ZrTaSiGe [Pmmm], at 4 GPa | DFT-PBE | lattice constant a: 3.757 Å | lattice constant b: 4.807 Å | lattice constant c: 7.566 Å | density: 9.063 g/cm³ | mean distance to the nearest neighbour: 2.656 Å | shortest distance from Si to its first shell of neighbours: 2.643 Å
Cs₂SnI₆ (cesium tin(IV) iodide) [Fm-3m], +1% uniaxial strain along [111] | DFT-PBE | lattice constant a: 12.07 Å | density: 4.329 g/cm³ | mean distance to the nearest neighbour: 3.209 Å | shortest distance from Sn to its first shell of neighbours: 2.911 Å | longest distance from Sn to its first shell of neighbours: 2.911 Å | mean transverse strain: -0.219 % [expt.: unstrained Cs2SnI6 (Fm-3m): a = 11.653 Å (powder, diffraction)]